Measurements on FeB (Pnma) find a = 5.502, b = 2.948, c = 4.06 Å (300 K, diffraction, on the paper's own axes). Within revTPSS, β-FeB (Pnma) is found to have a lattice constant a of 5.332 Å, a lattice constant b of 2.926 Å and a lattice constant c of 3.961 Å.
Experiment gives ZnS (P63mc) a = 3.822, c = 6.26 Å (wurtzite, 300 K). wurtzite ZnS (P63mc) was studied in HSE06, where its lattice constant a equals 3.833 Å and its lattice constant c equals 6.277 Å.
As measured, TeI4 (I41/amd) has a = 16.12, c = 11.2 Å (tetragonal, X-ray diffraction). tellurium(IV) iodide (TeI$_4$) (I4$_1$/amd) was studied in rev-vdW-DF2, where its lattice constant a equals 16.862 Å and its lattice constant c equals 11.734 Å.
In experiments on Li2S (Fm-3m), a = 5.71 Å (fluorite, X-ray diffraction). Within r2SCAN+D3, antifluorite dilithium sulfide is found to have a lattice constant a of 5.631 Å.
Ga$_3$CuK$_2$Se$_6$ (C2/c) was studied in revTPSS, where its lattice constant a equals 11.075 Å, its lattice constant b equals 11.094 Å, its lattice constant c equals 20.949 Å and its cell angle β equals 97.65 degrees.
Within r2SCAN+D4, Lu5Sn3 (P63/mcm) is found to have a lattice constant a of 8.697 Å and a lattice constant c of 6.335 Å.
As measured, Pt3Tm (Pm-3m) has a = 4.042 Å (ordered Cu3Au type). Within vdW-DF3-opt2, L12 Pt$_3$Tm is found to have a lattice constant a of 4.059 Å.
Within PBE+D3, monoclinic ZnB₁₂O₂₄H₁₀ (P2₁/c, monoclinic) is found to have a lattice constant a of 11.553 Å, a lattice constant b of 8.599 Å, a lattice constant c of 8.708 Å and a cell angle β of 102.26 degrees.
Experiment gives KV2O4(IO3)3 (Ima2) a = 14.136, b = 10.201, c = 8.064 Å (293 K, diffraction, on the paper's own axes). KV2O4(IO3)3 (Ima2) was studied in r2SCAN0, where its lattice constant a equals 13.684 Å, its lattice constant b equals 10.222 Å and its lattice constant c equals 8.125 Å.
As measured, Ni2VSn (Fm-3m) has a = 6.035 Å (diffraction). Heusler Ni2VSn (Fm-3m) was studied in optB88-vdW, where its lattice constant a equals 6.045 Å.
When Cu2SnS3 (Cc) is measured, a = 6.653, b = 11.537, c = 6.665 Å (single crystal, single-crystal X-ray diffraction, on the paper's own axes). Cu2SnS3 (Cc) was studied in BEEF-vdW, where its lattice constant a equals 6.767 Å, its lattice constant b equals 11.730 Å, its lattice constant c equals 6.793 Å and its cell angle β equals 109.69 degrees.
Experimentally, Ba3Gd2P4S16 (Pbcn) has a = 19.127, b = 10.28, c = 12.648 Å (293 K, diffraction, on the paper's own axes). Ba3Gd2P4S16 (Pbcn) was studied in revPBE+D3, where its lattice constant a equals 18.870 Å, its lattice constant b equals 10.153 Å and its lattice constant c equals 12.499 Å.
Experiment gives MnPSe3 (R-3) a = 6.387, c = 19.996 Å (rhombohedral layered van der Waals, hexagonal setting, diffraction). manganese selenophosphate (MnPSe$_3$) (R$\bar{3}$) was studied in BLYP (remark: it relaxed far from the starting structure), where its lattice constant a equals 6.558 Å and its lattice constant c equals 39.280 Å.
In experiments on CoHfSb (F-43m), a = 6.038 Å. Within PBE+D3, half-Heusler CoHfSb (F$\bar{4}$3m) is found to have a lattice constant a of 6.008 Å.
In experiments on InCl (P213), a = 12.368 Å (diffraction). Within BEEF-vdW, yellow indium monochloride is found to have a lattice constant a of 12.936 Å.
When RhTi (P4/mmm) is measured, a = 2.988, c = 3.35 Å (diffraction). Within r2SCAN, L10 RhTi is found to have a lattice constant a of 2.945 Å and a lattice constant c of 3.395 Å.